| Crystal | Symmetry | Case | Theory | Remark | Result | experimental value |
|---|---|---|---|---|---|---|
| CdGa2HfO6 | P-3m1 | - | HSEsol | - | calculated minimum direct band gap 2.651 eV | - |
| Ca3YHf2As6 | C2/m | neutral Ca vacancy (site 2 of 2), 36-atom cell | r2SCAN meta-GGA | - | mean outward relaxation of the nearest neighbours around the defect -0.018 Å; largest displacement of a host atom 0.102 Å | - |
| ordered Ge0.5Si3Sn0.5C3 | Cm | neutral vacant carbon site (Va_C) (site 4 of 6), 28-atom simulation cell, with respect to the elemental phases | HSE06 hybrid DFT | doubtful: it includes the strain energy of another functional's geometry | defect formation enthalpy ΔHf 4.18 eV | - |
| Ga3PAsSb | Cmc21 | - | r2SCAN+SOC | - | electron band mass 0.10 m₀ | - |
| Ti2N (dititanium nitride) | P-31m | (10-11) facet, 12.9 Å thick layer | MACE-MPA-0 (machine-learned potential) | - | surface energy per unit area 2.22 J m⁻² | - |
| HgPH3 | P21/m | - | rVV10 | - | median ħω of optical transitions 4.431 eV | - |
| MgIrZn2(100) slab | I-4m2 | 7.5 Å thick layer | r2SCAN meta-GGA | - | average distance from each atom to its closest neighbor 2.589 Å; film thickness t from the outermost nuclear positions 6.150 Å; minimum atomic pair distance r_min 2.531 Å | - |
| HfGeO4 (hafnium germanate) | P4/nbm | - | r2SCAN meta-GGA | - | crystallographic density Dx 8.625 g/cm^3; average distance from each atom to its closest neighbor 1.853 Å; a 5.088 Å; unit cell dimension c 4.688 Å; average nearest-neighbor distance around Ge (CN = 6) 2.046 Å; average nearest-neighbor distance around Hf (CN = 6) 2.186 Å | - |
| ordered In0.25Ga0.5Al0.25P | P3m1 | neutral phosphorus on the aluminum site (P_Al), 32-atom simulation cell, with respect to the elemental phases | DFT (PBEsol) | - | defect formation enthalpy ΔHf 2.59 eV | - |
| InCuHfSe3 | Cmcm | Zn substituting for In, 1 in 6 | SevenNet-l3i5 (machine-learned potential) | - | substitutional energy 0.95 eV | - |
| monoclinic zirconium oxide | P21/c | - | HISS | - | calculated band-gap energy 6.12 eV | band gap 5.5 eV |
| Sc8As3PSe4 | R-3m | chlorine-for-selenium substitution (Cl_Se) (site 1 of 2), 1 out of 8 | DFT-LDA | - | near-Fermi-level density of states (DOS, window half-width ≈ 0.4 eV) 0.444 states/eV per atom | - |
| Ag2Cu7 | C2/m | neutral vacant copper site (Va_Cu) (next to 4 Ag and 7 Cu), 27-atom simulation cell | DFT (PBEsol) | - | near-Fermi-level density of states (DOS, window half-width ≈ 0.4 eV) 0.300 states/eV per atom | - |
| Mg6Rh2Pd(0001) slab | P-3m1 | 16.9 Å thick layer | DFT-LDA | - | E_vac − EF 3.34 eV | - |
| Hf2ZrN4 | Cmcm | - | r2SCAN meta-GGA | - | formation enthalpy -1.95 eV per atom | - |
| Cu2MnSiS4 | Pmn21 | Sb substituting for S (site 2 of 3), 1 in 16 | DFT-LDA | doubtful: it includes the strain energy of another functional's geometry | substitutional energy 2.80 eV | - |
| A15 Nb3Ge | Pm-3n | Li substituting for Ge, 6.25% Li | r2SCAN meta-GGA | doubtful: the average over energy may be far from the value at the Fermi level itself, and can even change the other way | near-Fermi-level density of states (DOS, window half-width ≈ 0.4 eV) 1.028 states/eV per atom | - |
| NiBiTe | P3m1 | phosphorus-for-bismuth substitution (P_Bi), 1 out of 9 | HSE06 hybrid DFT | - | substitutional energy 0.37 eV | - |
| CaWO4 | I41/a | - | N12-SX | - | calculated widest band gap in the vicinity of the Fermi level 5.890 eV; calculated electronic gap between occupied and empty levels 5.890 eV | - |
| Pt2NiAl3 | R3m | gallium-for-aluminum substitution (Ga_Al) (site 2 of 3), 4.76% Ga doping | r2SCAN+rVV10 | - | near-Fermi-level density of states (DOS, window half-width ≈ 0.4 eV) 0.469 states/eV per atom | - |
| Mo3GeSi5 | Imm2 | (110) surface, 12.2 Å film | DFT-LDA | - | calculated band-gap energy 0.00 eV | - |
| NbVSb4 | Cm | tantalum-for-niobium substitution (Ta_Nb), 1 out of 6 | optB88-vdW | doubtful: it includes the strain energy of another functional's geometry | substitutional energy 0.41 eV | - |
| Mg6Sn5Bi | C2/m | Zn substituting for Sn (site 3 of 3), 1 in 10 | r2SCAN meta-GGA | - | a 9.702 Å; b-axis lattice constant 14.17 Å; unit cell dimension c 4.679 Å; mean distance between the dopant and its 12 nearest neighbours 3.154 Å; relative change in mean atomic volume -2.110 % | - |
| SrMgAuAg | R3m | - | DFT (PBEsol) | - | frequency of the lowest Γ-point optical mode (negative values denote imaginary frequencies) 79.69 1/cm | - |